First-principles data

Formula  Space group  System  measured  Theory  Result
NbVS4  Pmma, No. 51  -  -  HSE  calculated VBM–CBM gap 0.9 eV
MoO  P-1  no spin  -  r²SCAN  ΔEf -1.5 eV per atom
CaMn3O4  Pmn21, No. 31  -  -  r²SCAN  density ρ 4.02 g/cm^3; cohesive energy of the solid 5.08 eV per atom
lithium iron dioxide  Pmmn, No. 59  -  LiFeO2 (disordered rock salt, Fm-3m): bulk modulus = 152.8 GPa (300 K, synchrotron powder XRD)  r2SCAN+U  bulk modulus B 136 GPa
SnGeSiS6  P1, No. 1  -  -  r2SCAN+rVV10  density ρ 3.30 g/cm^3; ΔE vs. competing phases 10 meV atom⁻¹; cohesive energy of the solid 3.97 eV per atom
Ti2TcO6  Pnnm, No. 58  (100) facet  -  r²SCAN  E_surf 1.2 J m⁻²
W3Ni  P4/nmm, No. 129  -  -  r²SCAN  magnetization M 0.0 μB/atom
CoNi  P-6m2, No. 187  -  -  PBEsol+DMFT at 600 K with a fixed double counting  minimum of the magnetic-ion character at the VBM and at the CBM (DMFT, 0 if gapless or if the gap is set by a wide band) 0.00 %
2H-niobium(IV) sulfide  -  -  density = 4.41 g/cm³ (hexagonal)  r2SCAN+rVV10  density ρ 4.45 g/cm^3; ΔE vs. competing phases -2 meV atom⁻¹
Sn2WO7  P21  -  -  r2SCAN+rVV10  calculated VBM–CBM gap 2.5 eV
CuGa2VN4  P2221, No. 17  -  -  r²SCAN  ΔEf -0.6 eV per atom
RhAs4  P21/c, No. 14  -  -  r2SCAN+rVV10  magnetization M 0.0 μB/atom